Calculated properties

We ran PBEsol on tetragonal B₃As₂Sb (#119) and found that its VRH shear modulus G is 108.8 GPa, its Young's modulus (Voigt–Reuss–Hill average) is 253.6 GPa, its c11 is 283.3 GPa, its c12 is 24.89 GPa and its c13 is 69.41 GPa.
When hexagonal TiTaCo₆ (#187) is calculated with PBE, the near-Fermi-level density of states (DOS, window half-width ≈ 0.2 eV) is 1.130 states/eV per atom.
We ran PET-OMAD-S (machine-learned potential) on Ga2NAs (P-4m2) and found that its volume is 16.4 Å³/atom.
We ran PET-OMat-S (machine-learned potential) on anti-NiAs-type NbN and found that its lowest zone-center optical phonon frequency (negative if imaginary) is 183.2 cm⁻¹.
When cubic Ti₄CN₃ (#221) is calculated with revPBE, the calculated bandgap energy is 0.00 eV.
We ran PBE on hexagonal HfZrN₂ (#187) and found that its volume is 11.9 Å³/atom.
We ran PBEsol on trigonal Hf₂N₂S (#164) (under 9 GPa) and found that its relative change in volume ΔV/V0 is -4.435 %.
We ran PBE on AlIn3 (Pm-3m) and found that its formation energy from the elements is 0.12 eV per atom.
When L10 TiAl (under 10 GPa) is calculated with LDA, the volume is 14.2 Å³/atom.
We ran r2SCAN+D4 on BeZnTe2 (P-4m2) (remark: doubtful: it includes the strain energy of another functional's geometry) and found that its formation energy referenced to the F4̄3m phases of ZnTe and BeTe is 18.99 meV/atom.
We ran vdW-DF2 on ScPd2Al (Fm-3m) (on the lattice of ScPd2Sn) and found that its calculated bandgap energy is 0.00 eV.
When cubic KI (#225) is calculated with rSCAN, the volume is 44.7 Å³/atom. As measured, it has a volume of 44.09 Å³/atom (diffraction).
When L12 Pd3Sn (Pm-3m) is calculated with r2SCAN (remark: doubtful: it includes the strain energy of another functional's geometry), the formation energy from the elements is -0.49 eV per atom.
We ran r2SCAN on tetragonal TiIr₃ (#139) and found that its compression modulus is 314 GPa.
We ran PBEsol on cubic HfIr₃ (#221) and found that its formation energy from the elements is -0.77 eV per atom.
We ran CHGNet 0.3.0 (machine-learned potential) on cubic TiCl₂ (#225) and found that its lowest zone-center optical phonon frequency (negative if imaginary) is -172.6 cm⁻¹.